Calculations on a (100)-oriented orthorhombic Sb(TeO$_{3}$)Cl surface [Pnma, orthorhombic] with r²SCAN+D4 yield a surface energy per unit area of 0.3 J/m². With r²SCAN+rVV10, we obtain for monoclinic LaSc$_{3}$Te$_{6}$ [P2$_{1}$/c, monoclinic] a bulk modulus of 50 GPa. Calculations on the (001) surface of Ba8Sr8HfTi15O48 [Imm2] (another cut) with r2SCAN meta-GGA (remark: may be polar) yield a surface energy per unit area of 1.4 J/m². With r²SCAN+rVV10, we obtain for cubic YbPd$_{3}$B [Pm-3m, cubic] a volume per atom of 15 Å^3/atom. In experiments on it, the volume is 13.66 Å³/atom (diffraction).